Calculations on BaNa6P (space group R-3m, rhombohedral) with DFT-r2SCAN yield a density of states N(E) averaged over approximately EF ± 0.2 eV of 0.487 states/eV per atom. With DFT-PBEsol, we obtain for MgCd2HgS4 (space group I-42m, tetragonal) an electron effective mass of 0.14 m0. Calculations on In4BN2As3 (space group R3m, rhombohedral) with DFT-r2SCAN yield a formation energy per atom of -0.01 eV atom⁻¹. Calculations on Ta4Nb3W (space group P4/mmm, tetragonal) with DFT-r2SCAN yield a unit cell dimension a of 3.280 Å, a c of 13.19 Å, a crystallographic density Dx of 13.89 g/cm³, a mean nearest-neighbor separation of 2.832 Å, a shortest W nearest-neighbour distance of 2.804 Å and a maximum first-shell W–neighbour separation r_max of 2.804 Å. With rVV10, we obtain for CS14 (space group R-3m, rhombohedral) a volume of 25.3 Å³/atom. Experiment gives it a volume of 25.30 Å³/atom (diffraction). With DFT (LDA), we obtain for ScNiGa (space group P-62m, hexagonal) (at the lattice parameters of ScPdGa) a density of states N(E) averaged over approximately EF ± 0.2 eV of 0.811 states/eV per atom. Calculations on TaNb4VC3 (space group Cm, monoclinic) with SevenNet-0 (machine-learned potential) yield a lowest zone-centre optic mode frequency (negative when imaginary) of 111.6 cm^-1. Calculations on NbRu5CoAl5 (space group I-4m2) (at 12 GPa) with TASK yield a density of states N(E) averaged over approximately EF ± 0.4 eV of 0.460 states/eV per atom. With DFT-r2SCAN, we obtain for TiRuPt2Si5 (space group P3m1) a reflectance at 589 nm of 41.54 %, a n at 589 nm of 3.130, an imaginary part of the refractive index at 589 nm of 2.088 and an imaginary part of the refractive index at 193 nm of 2.485. Calculations on Fe2Pt5Ni3 (space group C2/m) with DFT-PBEsol yield a formation energy per atom of -0.12 eV atom⁻¹. Calculations on Hg3Zn2S2Te3 (space group Imm2, orthorhombic) with DFT-PBEsol yield a Hill-averaged shear modulus GH of 16.53 GPa, a modulus of elasticity (Hill average) of 44.86 GPa, a Voigt-Reuss-Hill Poisson ratio ν_VRH of 0.357, a longitudinal wave velocity of the polycrystalline aggregate of 3.245 km/s, a speed of sound (shear waves, polycrystal) of 1.532 km/s and a Debye temperature derived from elastic moduli of 169.4 K. With DFT-r2SCAN, we obtain for CsCl-type InY an elastic constant C44 of 47.86 GPa and a Voigt-Reuss-Hill Poisson ratio ν_VRH of 0.335. Calculations on CaAg2SnSe4 (space group I-42m, tetragonal) with PBEsol+D3 yield an electron effective mass of 0.12 m0. With r2SCAN+D3(BJ), we obtain for xenon (space group Im-3m, cubic) an electron effective mass of 0.41 m0. Calculations on Mn2Co21B6 (space group Fm-3m) (-0.75% biaxial strain in the (001) plane) with DFT-PBEsol yield a calculated bandgap of 0.00 eV. Calculations on CdMg2ZnS4 (space group P3m1, trigonal) (ordering with P3m1 symmetry, 40% of pairs unlike) with revTPSS (remark: doubtful: it includes the strain energy of another functional's geometry) yield a configurational energy relative to the ordered P3m1 structure containing 20% unlike pairs of -0.485 meV atom⁻¹.